Simulation summary

Within GGA-PBEsol, SnMoS4 (space group Cmmm, No. 65) (at 1 gigapascals) is found to have a volume of 20.6 Å^3/atom.
Within GGA-PBE, SnGe3S2Se2 (space group Imm2, No. 44) is found to have a min. optical phonon freq. at Γ (imag. as negative) of -127.7 cm⁻¹.
Within GGA-PBE, phenacite-type Ge3N4 is found to have a volume of 13.0 Å^3/atom.
Within GGA-PBEsol, ZnSiN2 (space group P3m1, No. 156) (at 5 gigapascals) is found to have a volume of 10.2 Å^3/atom.
HfTi2NiSi4 (space group Pm) (-3% biaxial strain in the (010) plane) was studied in PET-OMat-S (machine-learned potential), where its volume equals 14.3 Å^3/atom.
InGa2P3 (space group Imm2) (-1% biaxial strain in the (001) plane) was studied in GGA-PBEsol, where its volume equals 21.5 Å^3/atom.
Ti2ZrBa3O9 (space group P4mm, No. 99) (at 5 gigapascals) was studied in GGA-PBEsol, where its volume strain εV equals -2.847 %.
Within GGA-PBEsol, Pt2Si (space group P63/mmc, No. 194) (at 16 gigapascals) is found to have a DOS within ~0.2 eV of EF of 0.481 states/eV per atom.
HgPb2Se3 (space group P-3m1, No. 164) (at 6 gigapascals) was studied in GGA-PBE, where its volume strain εV equals -9.175 %.
Within CHGNet 0.3.0 (machine-learned potential), AlCo (space group R-3m, No. 166) is found to have a volume of 13.1 Å^3/atom.
GeSnSSe (space group R3m, No. 160) was studied in PBE0 (remark: doubtful: the step to a band edge, which was taken from another method's bands, may not hold here), where its theoretical direct gap Eg,dir equals 0.406 eV.
Within AM05, PtCoB2 (space group I-4m2) is found to have a DOS within ~0.2 eV of EF of 0.272 states/eV per atom.
Al3Ag (space group P-6m2, No. 187) was studied in LDA, where its DOS within ~0.2 eV of EF equals 0.309 states/eV per atom and its mean Fermi velocity ⟨vF⟩ equals 10.75 10⁵ m/s.
Within MACE-MPA-0 (machine-learned potential), SnZnSc2O6 (space group P-6m2, No. 187) is found to have an elastic tensor component C44 of 56.83 GPa.
Within SevenNet-l3i5 (machine-learned potential), Ga4P2AsSb (space group Pmm2, No. 25) is found to have a formation enthalpy of -0.30 eV atom⁻¹.
Within PET-OMat-S (machine-learned potential), AlScN2 (space group R-3m, No. 166) ([11-20] axis strained uniaxially by +1%) is found to have a volume of 10.0 Å^3/atom.
Within GGA-PBEsol, TiZrBa2O6 (space group P4/mmm, No. 123) is found to have a volume of 13.7 Å^3/atom.
hexagonal GdCl3 ([0001] axis strained uniaxially by +1%) was studied in GGA-PBEsol, where its volume equals 23.5 Å^3/atom. Experiment gives unstrained GdCl3 (P63/m) a volume of 24.09 Å³/atom (diffraction).
MnAs2PO9 (space group C2/c, No. 15) was studied in r²SCAN, where its largest on-site spin moment equals 3.730 μB.
AlVO3 (space group R3c, No. 161) (FM ordering) was studied in GGA-PBEsol (remark: doubtful: it includes the strain energy of another functional's geometry), where its formation enthalpy equals -2.58 eV atom⁻¹.
A sheet of GeSe (+1.6% uniaxial strain in its plane, at right angles to a shortest lattice vector, other dimensions held) was studied in GGA-PBE (remark: doubtful), where its direction-averaged hole mass mh (harmonic mean) equals 1.684 mₑ.
Within r²SCAN, Cu2Na (space group Fd-3m, No. 227) is found to have a DOS within ~0.2 eV of EF of 0.270 states/eV per atom.
Within GGA-PBE, PtSnS4 (space group P3m1, No. 156) (remark: doubtful: it includes the strain energy of another functional's geometry) is found to have a formation enthalpy of -0.35 eV atom⁻¹.
Ni3PtCo3W (space group P-4m2, No. 115) ([110] axis strained uniaxially by -1%) was studied in r²SCAN, where its mean lateral strain ε_lat equals 0.258 %.
Fe2PtNi (space group Pmm2) was studied in EAM (force field), where its min. optical phonon freq. at Γ (imag. as negative) equals 71.81 cm⁻¹.
In4P2AsSb (space group R3m) was studied in PBE+D4, where its volume equals 28.8 Å^3/atom.
GeSi4C5 (space group I-4, No. 82) ([110] axis strained uniaxially by -3%) was studied in GGA-PBEsol, where its c-axis length equals 4.451 Å, its density equals 3.871 g/cm3, its average distance from each atom to its closest neighbor equals 1.882 Å, its shortest bond length from C to its first coordination sphere equals 1.870 Å, its longest center-to-vertex distance in the C coordination polyhedron equals 1.975 Å and its mean lateral strain ε_lat equals 0.665 %.
PdMn3 (space group Pm-3m, No. 221) was studied in SevenNet-l3i5 (machine-learned potential) (remark: not the ground state), where its volume equals 11.9 Å^3/atom.
SnO2 (space group P3221, No. 154) was studied in HSE03, where its theoretical direct gap Eg,dir equals 3.103 eV. In the lab, SnO2 (P42/mnm) shows a band gap of 3.7 eV (n-type).
Within GGA-PBEsol, CdSnO2 (space group P4mm, No. 99) (with the lattice vectors of SnZnO2) is found to have an effective mass of electrons of 0.33 mₑ.
Mo2C (space group Pbcn) (at 2.5 GPa) was studied in GGA-PBE, where its volume equals 12.5 Å^3/atom.
Within PBE+D3(BJ), ZrCl4 (space group C2/c, No. 15) (with the lattice vectors of TiCl4) (remark: without LO-TO splitting) is found to have a maximum zone-center phonon frequency (no LO-TO splitting) of 396 cm⁻¹.